Calculated properties

HSE06@PBE run on Rb2HgF4 in I4/mmm, at 0.5 GPa finished: theoretical band gap = 3.64 eV
WC run on AgLiSe in P4/mmm finished: density of states within about 0.2 eV of the Fermi level = 0.180 states/eV per atom, mean Fermi velocity = 4.932 10⁵ m/s
PW91 run on ordered AlP0.25As0.75 in Cm, on the lattice of Ga4PAs3 (remark: doubtful) finished: mean electron mass = 0.33 electron masses
PBE run on ordered PtGe0.25Si0.75 in Pmc21, +1% uniaxial strain along [010] finished: energy relative to the unstrained cell = 0.749 meV/atom, uniaxial stress, positive in tension = 1.625 GPa
r2SCAN run on rock salt germanium(II) selenide finished: bulk modulus = 63 GPa [lab value: GeSe (Pnma): bulk modulus 37.9 GPa]
LDA run on Mg2GePBr3 in P4/mmm finished: energy of formation = -1.00 eV per atom
PET-OMAD-S (machine-learned potential) run on BeCdSSe in P3m1 finished: lowest optical phonon at the zone centre (negative if imaginary) = 37.15 cm⁻¹
PBE run on InAlAsBi in Pm, on the lattice of InAlAsSb (remark: without LO-TO splitting) finished: top optical phonon = 323 cm⁻¹
PET-OMat-S+D3(BJ) (machine-learned potential) run on InBi8LiTe14 in P2/m, -4.5% uniaxial strain along [010], other dimensions held finished: energy relative to the unstrained cell = 14.87 meV/atom, uniaxial stress, positive in tension = -3.472 GPa
PET-OMAD-S (machine-learned potential) run on NbBiZn2N4 in Pm, -0.75% biaxial strain in the (010) plane finished: volume = 12.9 Å³ per atom
PET-OMat-S (machine-learned potential) run on In6PNAs4 in Pmm2, +2.4% biaxial strain in the (001) plane finished: volume = 26.9 Å³ per atom
PET-OMat-S (machine-learned potential) run on IrPt2NiSi2 in R-3m finished: volume = 15.3 Å³ per atom
PBE run on InTl2LiF6 in Fm-3m, +1% uniaxial strain along [001] finished: density = 6.780 g/cm³, mean distance to the nearest neighbour = 2.302 Å, shortest distance from In to its first shell of neighbours = 2.119 Å, longest distance from In to its first shell of neighbours = 2.119 Å, mean transverse strain = -0.440 %
rigid-ion Morse (force field) run on CaSrZr2O6 in P4/mmm finished: volume = 14.2 Å³ per atom
PBE+D3(BJ) run on zirconium chloride (ZrCl4) in P2/c, at 8 GPa (remark: doubtful) finished: hole mass (harmonic mean over directions) = 1.094 m_e
PBE run on InLiCs2Cl6 in Fm-3m finished: lowest optical phonon at the zone centre (negative if imaginary) = 47.07 cm⁻¹, mean electronic relative permittivity = 3.045